Calculated properties

CN3SO2F3 [P21/c] was studied in r2SCAN+rVV10, where its V/N equals 13 Å^3/atom. Measurements on it find a volume of 14.50 Å³/atom (150 K, diffraction). ZnHgK2As2 [P-6m2] was studied in r2SCAN+rVV10, where its V/N equals 28 Å^3/atom. Within r2SCAN+rVV10, NpAc2K2S6 [C2/m] is found to have a V/N of 32 Å^3/atom. Within r2SCAN+rVV10, In2HgK2I6 [P-1] is found to have a V/N of 45 Å^3/atom. SnGaBrCl4 [C2/m] was studied in r2SCAN+rVV10, where its V/N equals 33 Å^3/atom. Within r2SCAN, La3Ge3Si [Imm2] is found to have a V/N of 25 Å^3/atom. Within r2SCAN+rVV10, C32H28Br2N8O2 [P-1] is found to have a V/N of 10 Å^3/atom. Within r2SCAN, PtMo2Ti3 [Cmmm] is found to have a V/N of 16 Å^3/atom.